DFT results

We ran HSE06 on Na$_{6}$CrFeSi$_{2}$C$_{2}$O$_{14}$ (space group Pm, #6) (remark: not the ground state) and found that its lattice constant a is 5.215 Å, its b is 6.552 Å, its lattice parameter c is 8.832 Å, its density is 3.028 g/cc, its mean nearest-neighbour distance is 1.693 Å and its lattice parameter β (conventional cell) is 91.65 deg. When ordered In$_{0.5}$Ga$_{0.5}$As (space group R-3m, #166) is calculated with r²SCAN, the lattice constant a is 3.896 Å, the lattice parameter c is 19.09 Å, the density is 6.639 g/cc, the mean nearest-neighbour distance is 2.717 Å, the smallest first-neighbour distance of arsenic is 2.677 Å and the distance from As to its farthest first-shell neighbor is 2.837 Å. When OsRhPtNi (space group Pmmm, #47) (+3.6% isotropic strain within the (010) plane) is calculated with r²SCAN, the lattice constant a is 3.881 Å, the b is 3.654 Å, the lattice parameter c is 3.946 Å, the density is 16.23 g/cc, the mean nearest-neighbour distance is 2.665 Å and the smallest first-neighbour distance of nickel is 2.665 Å. When Pt5Cu7 (space group Cm) is calculated with r²SCAN, the lattice constant a is 11.29 Å, the b is 3.760 Å, the lattice parameter c is 8.382 Å, the density is 14.86 g/cc, the mean nearest-neighbour distance is 2.567 Å and the lattice parameter β (conventional cell) is 116.8 deg. When Pb$_{4}$CdS$_{3}$Se$_{2}$ (space group I4mm, #107) is calculated with r²SCAN, the lattice constant a is 4.236 Å, the lattice parameter c is 29.73 Å, the density is 7.442 g/cc and the mean nearest-neighbour distance is 2.828 Å. When BaRu$_{2}$Ge$_{2}$ (space group Fddd, #70) (at 1.5 GPa) is calculated with r²SCAN, the lattice constant a is 6.413 Å, the b is 10.54 Å, the lattice parameter c is 12.61 Å, the density is 7.556 g/cc, the mean nearest-neighbour distance is 2.594 Å and the smallest first-neighbour distance of barium is 3.405 Å. In experiments on Sb2SeTe2 (R-3m), a = 4.178, c = 29.896 Å (rhombohedral tetradymite, 300 K, hexagonal setting, powder XRD). We ran HSE06+D3 on tetradymite-type Sb$_{2}$SeTe$_{2}$ and found that its lattice constant a is 4.175 Å, its lattice parameter c is 30.15 Å, its density is 6.322 g/cc, its mean nearest-neighbour distance is 2.967 Å, its smallest first-neighbour distance of selenium is 2.993 Å and its distance from Se to its farthest first-shell neighbor is 2.993 Å. We ran PBEsol on Mn$_{2}$Ag$_{2}$AsS$_{6}$ (space group C2/m, #12) (C2/m atomic arrangement with 67% mixed pairs) (remark: not the ground state) and found that its lattice constant a is 5.943 Å, its b is 10.03 Å, its lattice parameter c is 7.155 Å, its density is 4.692 g/cc and its mean nearest-neighbour distance is 2.291 Å. When TiSn$_{2}$S$_{3}$Se$_{3}$ (space group R3, #146) (+1% strain applied along the [11-20] axis) is calculated with HSE06+D3, the lattice constant a is 6.371 Å, the lattice parameter c is 18.46 Å, the density is 4.717 g/cc, the mean nearest-neighbour distance is 2.517 Å, the smallest first-neighbour distance of selenium is 2.635 Å and the distance from Se to its farthest first-shell neighbor is 2.679 Å. When ordered Sn$_{0.375}$Ge$_{0.25}$Si$_{0.375}$ (space group P3m1, #156) is calculated with r²SCAN, the lattice constant a is 4.146 Å, the lattice parameter c is 13.94 Å, the density is 4.688 g/cc, the mean nearest-neighbour distance is 2.512 Å, the smallest first-neighbour distance of tin is 2.565 Å and the distance from Sn to its farthest first-shell neighbor is 2.724 Å. When Si$_{7}$GeSn$_{6}$ (space group Imm2, #44) (at 2 GPa) is calculated with r²SCAN, the lattice constant a is 4.142 Å, the b is 4.166 Å, the lattice parameter c is 41.32 Å, the density is 4.573 g/cc, the mean nearest-neighbour distance is 2.513 Å and the smallest first-neighbour distance of germanium is 2.591 Å. We ran HSE06+D3 on C$_{6}$H$_{11}$NSe$_{5}$ (space group P1, #1) (at 2 GPa) and found that its lattice constant a is 6.191 Å, its b is 6.635 Å, its lattice parameter c is 7.109 Å, its density is 3.077 g/cc, its mean nearest-neighbour distance is 1.266 Å and its smallest first-neighbour distance of hydrogen is 1.040 Å. When Mn$_{3}$FePd$_{4}$ (space group P2/m, #10) is calculated with PBEsol, the lattice constant a is 4.500 Å, the b is 2.844 Å, the lattice parameter c is 8.979 Å, the density is 9.544 g/cc, the mean nearest-neighbour distance is 2.649 Å and the lattice parameter β (conventional cell) is 101.9 deg. Experimentally, C8H10O4 (P21) has a = 5.388, b = 12.812, c = 6.044 Å (291 K, X-ray diffraction, on the paper's own axes). When C$_{8}$H$_{10}$O$_{4}$ (space group P2$_{1}$, #4) is calculated with HSE06+D3, the lattice constant a is 5.320 Å, the b is 12.75 Å, the lattice parameter c is 6.013 Å, the density is 1.521 g/cc, the mean nearest-neighbour distance is 1.138 Å and the lattice parameter β (conventional cell) is 114.4 deg. When Zr$_{4}$Co (space group Ibam, #72) is calculated with r²SCAN, the lattice constant a is 5.963 Å, the b is 13.02 Å, the lattice parameter c is 5.313 Å, the density is 6.826 g/cc and the mean nearest-neighbour distance is 2.685 Å. We ran r²SCAN on ordered Mg$_{3}$Pd$_{4}$Sb$_{0.5}$As$_{0.5}$ (space group P2/m, #10) (-0.5% isotropic strain within the (001) plane) and found that its lattice constant a is 7.729 Å, its b is 4.467 Å, its lattice parameter c is 7.807 Å, its density is 7.802 g/cc, its mean nearest-neighbour distance is 2.709 Å and its smallest first-neighbour distance of arsenic is 2.702 Å. We ran PBEsol on K7Ag5Sb4O16 (space group P2) and found that its lattice constant a is 7.474 Å, its b is 7.146 Å, its lattice parameter c is 9.182 Å, its density is 5.270 g/cc, its mean nearest-neighbour distance is 2.161 Å and its lattice parameter β (conventional cell) is 91.01 deg. When Ca$_{3}$Mg (space group Cmcm, #63) is calculated with r²SCAN, the lattice constant a is 4.037 Å, the b is 14.28 Å, the lattice parameter c is 10.62 Å, the density is 1.568 g/cc, the mean nearest-neighbour distance is 3.434 Å and the smallest first-neighbour distance of calcium is 3.427 Å. When AgAu5Sn4Sb4 (space group P-1) (at 4 GPa) is calculated with r²SCAN, the lattice constant a is 6.709 Å, the b is 6.703 Å, the lattice parameter c is 8.375 Å, the density is 10.46 g/cc, the mean nearest-neighbour distance is 2.717 Å and the smallest first-neighbour distance of antimony is 2.681 Å. When MnFe$_{2}$PtNi$_{2}$ (space group Pmmm, #47) is calculated with PBEsol, the lattice constant a is 2.610 Å, the b is 3.566 Å, the lattice parameter c is 7.714 Å, the density is 11.08 g/cc and the mean nearest-neighbour distance is 2.514 Å. As measured, C13H10N4O5 (C2) has a = 20.95, b = 4.712, c = 6.715 Å (single crystal, single-crystal X-ray diffraction, on the paper's own axes). We ran r2SCAN+D3(BJ) on C$_{13}$H$_{10}$N$_{4}$O$_{5}$ (space group C2, #5) (at 2 GPa) and found that its lattice constant a is 19.73 Å, its b is 4.636 Å, its lattice parameter c is 6.498 Å, its density is 1.802 g/cc, its mean nearest-neighbour distance is 1.146 Å and its smallest first-neighbour distance of oxygen is 1.223 Å. When Hf$_{2}$SnS$_{5}$Te (space group P3m1, #156) (+1.5% isotropic strain within the (0001) plane) is calculated with r2SCAN+D3(BJ), the lattice constant a is 3.739 Å, the lattice parameter c is 18.04 Å, the density is 5.807 g/cc, the mean nearest-neighbour distance is 2.597 Å, the smallest first-neighbour distance of sulfur is 2.520 Å and the distance from S to its farthest first-shell neighbor is 2.593 Å. We ran PBEsol on V$_{2}$CrB$_{6}$ (space group P6/mmm, #191) and found that its lattice constant a is 5.140 Å, its lattice parameter c is 2.990 Å, its density is 5.309 g/cc and its mean nearest-neighbour distance is 1.896 Å. When TiSn3S7Se (space group R3m) (+1% uniaxial strain along [0001]) is calculated with HSE06, the lattice constant a is 7.423 Å, the lattice parameter c is 17.59 Å, the density is 4.200 g/cc, the mean nearest-neighbour distance is 2.511 Å, the smallest first-neighbour distance of tin is 2.559 Å and the distance from Sn to its farthest first-shell neighbor is 2.666 Å.